Compound	Symmetry	Case	Functional	Remark	Result	measured
orthorhombic CsLu2CuSe4	Cmcm	(130) slab	r²SCAN	-	VBM depth below vacuum 4.25 eV	-
BaInF5	P21/c	-	r²SCAN	-	G 22 GPa; modulus of elasticity 56 GPa	-
cubic W7Mo24Pt	Fm-3m	(111) slab	r²SCAN	-	E_surf 3.22 J/m2	-
tetragonal MgAl2Te4	I-4	(110) slab	r2SCAN+rVV10	-	E_surf 0.57 J/m2	-
Nb10Ge7	P-31m	(2-1-12) surface	r²SCAN	-	E_vac − EF 4.19 eV	-
Zn3WN4	Pmn21	-	G0W0 with spin-orbit coupling	-	calculated E_gap 3.80 eV	band gap = 4.0 eV (powder, diffuse reflectance)
orthorhombic La6BO6N3	Cmcm	-	r²SCAN	-	ρ 6.48 g cm⁻³; energy above the convex hull of competing phases -19 meV/atom; cohesive energy 6.74 eV/atom	density = 6.437 g/cm³ (orthorhombic, calculated from X-ray cell)
Y4Te3Se4	C2/m	-	r2SCAN+rVV10	-	volume per atom 29.6 Å³ per atom	-
rhombohedral KZrS2	R-3m	(10-17) slab	r²SCAN	-	E_surf 0.44 J/m2	-
rhombohedral ZrTiN2	R-3m	Ar interstitial defect	r²SCAN	with the framework broken	binding energy of an extra argon atom to the host lattice -12.75 eV	-
ZrSnO4	Cmmm	interstitial Al	a hydrogen-like model (on r2SCAN's band mass)	a hydrogen-like estimate	donor energy level below the bottom of the conduction band 0.02 eV	-
monoclinic Fe8Ni	C2/m	-	r²SCAN	-	net spin moment 2.47 Bohr magnetons per atom	-